Computed values

(110)-oriented AgBiSF2 surface in Cmcm, orthorhombic, 11.0 Å film by vdW-DF-cx → electron affinity (EA) 3.4 eV
NbGaF6, (001) slab, about 13 Å thick (on the ordered crystal's own axes) by MS1 → ionisation energy 7.4 eV
SrAu2In in P63/mmc, hexagonal, neutral Au-site vacancy, 32-atom cell, from the pure elements by hybrid DFT (HSE06) (remark: doubtful: it includes the strain energy of another functional's geometry) → E_form 0.8 eV
Hf4CN3 in C2/m, monoclinic by DFT (r2SCAN) → a-axis length 5.583 Å, unit-cell edge length b 3.223 Å, unit-cell parameter c 21.11 Å
(11-20)-oriented Ga2Al3As2Sb3 surface in R3m, rhombohedral, 6.3 Å film by HSE12s → electron affinity (EA) 4.8 eV
Y8Ag2Ga, (100) film, about 8 Å thick (on the ordered crystal's own axes), with Cd for the outermost Ag by DFT-PBEsol → average distance from each atom to its closest neighbor 2.988 Å, separation of the outermost nuclei along the surface normal 6.541 Å, distance from a substituent to the closest unsubstituted atom of the slab 2.945 Å
Mg2GePbP4 in I-4, tetragonal by DFT-PBEsol → B_0 61 GPa
(010)-oriented In3GaPSb3 surface in Cm, monoclinic, 4.4 Å film by GAM → ionisation energy 4.9 eV
ScHfZr2N4 in P2/m, monoclinic, neutral Sc-site vacancy, 32-atom cell, from the pure elements by BEEF-vdW (remark: doubtful: it includes the strain energy of another functional's geometry) → E_form 3.4 eV
BaVF6 in R-3m, rhombohedral by SOGGA → calculated width of the largest electronic gap close to E_F 3.195 eV, calculated E_gap (HOMO-LUMO) 0.000 eV
Zr3IrRhAuZn3 in P3, trigonal, substitutional Al on the Zn site, 1 in 9 by PET-OMat-S (machine-learned potential) → energy of substitution -0.5 eV
α-Bi, substitutional Y atom, 1 in 32 by hybrid DFT (HSE06) (remark: doubtful) → electronic DOS in a window of about ±0.4 eV centered on the Fermi energy 0.143 states/eV per atom
(001)-oriented BiInO3 surface in Pnma, orthorhombic, 5.6 Å film by DFT-PBEsol → electron affinity (EA) 3.0 eV
Fe3Al2Si3 in P-1, triclinic by hybrid DFT (HSE06) → calculated width of the largest electronic gap close to E_F 0.996 eV, calculated E_gap (HOMO-LUMO) 0.996 eV; vs lab value: band gap = 0.18 eV (polycrystal, Arrhenius plot of resistivity)
Pd4Cu3Sn2 in C2/m, monoclinic, neutral Sn-site vacancy, 36-atom cell by hybrid DFT (HSE06) → electronic DOS in a window of about ±0.4 eV centered on the Fermi energy 0.252 states/eV per atom
Ti3TaGa2N2 in P3m1, trigonal by HSE03 → electronic DOS in a window of about ±0.4 eV centered on the Fermi energy 0.367 states/eV per atom
ordered YTe0.5S0.5 in R3m, rhombohedral by r²SCAN+rVV10 → volume 25 Å3/atom
SrGaSiH in P3m1, trigonal, substitutional Al on the Ga site, 1 in 9 by WC → calculated width of the largest electronic gap close to E_F 0.340 eV, calculated E_gap (HOMO-LUMO) 0.340 eV
Pd4Au3Al in Fmmm, orthorhombic by DFT-PBEsol (remark: doubtful: the average over energy may be far from the value at the Fermi level itself, and can even change the other way) → electronic DOS in a window of about ±0.4 eV centered on the Fermi energy 0.324 states/eV per atom
Ca4IrO6 in R-3c, rhombohedral, substitutional Zr on the Ca site (6-fold site), 1 in 16 by TASK → total magnetic moment per cell 2 μB, largest atomic spin magnetic moment 0.540 μB
ZrSnS4 in P21, monoclinic by B3LYP → calculated width of the largest electronic gap close to E_F 1.916 eV, calculated E_gap (HOMO-LUMO) 1.916 eV
SnB2O3F2 in P31m, Al substituting for Sn, 1 in 8 by HISS → calculated width of the largest electronic gap close to E_F 3.566 eV, calculated E_gap (HOMO-LUMO) 3.566 eV, total magnetic moment per cell 1 μB, largest atomic spin magnetic moment 0.198 μB; vs lab value: undoped SnB2O3F2 (P31m): band gap = 5.1 eV (powder, UV-vis reflectance)
TaSn4S7Se3 in P3m1, trigonal, neutral Sn antisite on the Se site (site 2 of 3), 45-atom cell by r²SCAN+D3(BJ)-ATM → electronic DOS in a window of about ±0.4 eV centered on the Fermi energy 0.221 states/eV per atom
(11-20)-oriented MgLa2VO6 surface in R-3, rhombohedral, 8.3 Å film by hybrid DFT (HSE06) → surface formation energy 1.0 J m-2
Zn3SSeTe in Imm2, (100) surface, 8.1 Å film by DFT-PBEsol → ionisation energy 5.3 eV
Y2SSe2 in Cmcm, orthorhombic, substitutional Sb on the S site, 1 in 6 by DFT-PBEsol (remark: doubtful) → total magnetic moment per cell 0.333 μB, largest atomic spin magnetic moment 0.104 μB
SrPtNiGa2 in P4/nmm by N12 → electronic DOS in a window of about ±0.4 eV centered on the Fermi energy 0.513 states/eV per atom
Zr3Co8In in P3m1, Hf substituting for Zr (next to 12 Co and 4 Zr), 16.7% Hf by DFT (r2SCAN) → electronic DOS in a window of about ±0.4 eV centered on the Fermi energy 0.974 states/eV per atom, DOS spin polarization near E_F -44.65 %, total magnetic moment per cell 18.86 μB, largest atomic spin magnetic moment 1.548 μB
(101)-oriented Zr5Fe4Rh surface in P4/mmm, tetragonal, 9.3 Å film by DFT (LDA) (remark: doubtful: it includes the strain energy of another functional's geometry) → surface formation energy 2.9 J m-2
LiBaInCl6 in P312, (11-20) surface, 9.9 Å film by DFT-PBEsol → electron affinity (EA) 4.1 eV
Ba2YZrO6 in C2/m, monoclinic by DFT (r2SCAN) → a-axis length 10.52 Å, unit-cell edge length b 6.069 Å, unit-cell parameter c 6.109 Å
AuAg4Sn, (010) film, about 9 Å thick (on the ordered crystal's own axes), with In for the outermost Sn by PBEsol+D3 → workfunction 4.3 eV